- La-Ag-Mg-Al compound LaAgMgAl4 (#123), on the lattice of LaAgMgIn4: SOGGA DOS within ~0.2 eV of EF 0.467 states/eV per atom
- CaRuPb2O6 (R-3): revTPSS magnetic moment 0.18 Bohr magnetons per atom
- Pd-Al-Sn compound Pd2AlSn3 (#224): DFT-PBEsol Voigt–Reuss–Hill shear modulus 27.84 GPa, E_VRH 76.31 GPa, maximum zone-centre phonon frequency ω_max of the modelled cell 193.8 1/cm, Poisson's ratio (Hill) 0.370, longitudinal wave velocity of the polycrystalline aggregate 4.144 km s⁻¹, transverse wave speed cT in a polycrystalline solid 1.880 km s⁻¹
- V3Ru (Pm-3n): DFT-r2SCAN ρ_calc 7.902 g/cm³, mean nearest-neighbour (NN) spacing 2.442 Å, cell length a 4.743 Å, mean Ru-site bond distance (CN = 12) 2.651 Å
- ordered HgS0.25Se0.75 (#115): Stillinger-Weber (force field) elastic stiffness coefficient c44 24.15 GPa, Poisson's ratio (Hill) 0.339, longitudinal wave velocity of the polycrystalline aggregate 3.174 km s⁻¹, transverse wave speed cT in a polycrystalline solid 1.567 km s⁻¹, θD from elastic constants 173.8 K
- titanium zinc silicide TiZn2Si (#123), +2% biaxial strain in the (001) plane: DFT-PBEsol DOS within ~0.2 eV of EF 0.305 states/eV per atom, mean Fermi speed 6.232 10⁵ m/s, energy relative to the unstrained structure 8.672 meV per atom, mean in-plane stress (negative in compression) 5.043 GPa
- Ti2CuAl3 (Cmmm), on the lattice of Ti2PtAl3: DFT-r2SCAN room-temperature resistivity 19.0 μΩ cm
- Ni-Ga-Al compound Ni2Ga2Al (#164), +0.5% biaxial strain in the (0001) plane: DFT-PBEsol (remark: without LO-TO splitting) highest-frequency Γ mode without LO–TO splitting 354 1/cm
- IST (In3SbTe2) (#164): SCAN enthalpy of formation -0.25 eV atom⁻¹
- strontium chloride (SrCl2) (#164): rev-vdW-DF2 (remark: without LO-TO splitting) highest-frequency Γ mode without LO–TO splitting 175 1/cm
- ordered Cs0.5K0.5Ga0.5In0.5Cl3 (#146): DFT-PBEsol εs 14.9
- germanium arsenide (GeAs) (#107): GAM DOS within ~0.2 eV of EF 0.307 states/eV per atom, mean Fermi speed 11.53 10⁵ m/s, directionally averaged bare plasma frequency 7.119 eV, free-carrier plasma energy in the ab plane 8.568 eV, Drude plasma frequency for light polarized along c 2.288 eV, direction-averaged ρλ 12.20 10⁻¹⁶ Ω m²
- BaAg2SiSe4 (I222): DFT-HSE06 average electron effective mass 0.20 m_0
- SbGa3N2As2 (P3m1): MS-PBEl enthalpy of formation 0.03 eV atom⁻¹
- Y-La-Cu compound YLaCu (#63): DFT-PBEsol calculated energy band gap 0.00 eV
- Co8N (Fm-3m), +3% shear strain between [001] and [110]: DFT-HSE06 calculated energy band gap 0.00 eV
- Mg2PdNi (P4/mmm): DFT-PBEsol lowest zone-center optical phonon frequency (negative if imaginary) 114.5 1/cm
- titanium copper boride TiCuB (#63), -1.5% biaxial strain in the (001) plane: DFT-r2SCAN cell volume per atom 10.6 Å^3/atom
- bismuth tantalum sulfide BiTaS4 (#88): DFT-r2SCAN average electron effective mass 0.51 m_0
- LuBrI2 (#11), on the lattice of LaBrI2: DFT-HSE06 calculated smallest direct gap 2.883 eV
- silver cadmium indium sulfide AgCd2InS4 (#121), at 6 GPa: DFT-PBEsol (remark: without LO-TO splitting) highest-frequency Γ mode without LO–TO splitting 343 1/cm
- Ca-In-La-Ga compound CaInLaGa (#216): PET-OMat-S (machine-learned potential) bulk elastic modulus 40 GPa
- Zr3N4 (C2/m): DFT-HSE06 calculated energy band gap 1.75 eV; vs observed: Zr3N4 (cubic (c-Zr3N4), I-43d): band gap = 1.6 eV
- Mg3Zn2STe4 (Cm): DFT-HSE06 calculated smallest direct gap 2.606 eV, hole effective mass (harmonic mean over directions) 0.396 m_0
- Pd3AgCu2 (P-3m1): r2SCAN+SOC DOS within ~0.2 eV of EF 0.448 states/eV per atom
- GeGaAsTe (P3m1): HSE06+D3(BJ) (remark: doubtful: it includes the strain energy of another functional's geometry) enthalpy of formation -0.15 eV atom⁻¹
- YInO3 (Pnma), at 3 GPa: DFT-r2SCAN cell volume per atom 12.7 Å^3/atom; vs observed: YInO3 (P63cm) at ambient pressure: volume = 13.86 Å³/atom (diffraction)
- AlSeCl7 (#1), at 2 GPa: MACE-MPA-0+D3(BJ) (machine-learned potential) (remark: without LO-TO splitting) highest-frequency Γ mode without LO–TO splitting 509 1/cm
- SrAg2GeSi (#42): DFT-r2SCAN cell length a 6.231 Å, b 6.265 Å, unit cell dimension c 10.67 Å, ρ_calc 6.446 g/cm³, mean nearest-neighbour (NN) spacing 2.662 Å, average distance from Sr to its 16 nearest neighbors 3.404 Å
- mercury scandium gold silicide HgScAu2Si2 (#187), +4.5% biaxial strain in the (0001) plane, other dimensions held: DFT (LDA) DOS within ~0.2 eV of EF 0.315 states/eV per atom, energy relative to the unstrained structure 57.88 meV per atom, mean in-plane stress (negative in compression) 10.30 GPa
- LiN3 (R-3m): DFT-PBEsol lowest zone-center optical phonon frequency (negative if imaginary) 111.1 1/cm, relative permittivity εr (electronic contribution, averaged over directions) 2.817, directionally averaged long-wavelength refractive index 1.678, birefringence Δn (ne − no) 0.563
- Ru4Al3Sn (Im-3m): SCAN DOS within ~0.4 eV of EF 0.659 states/eV per atom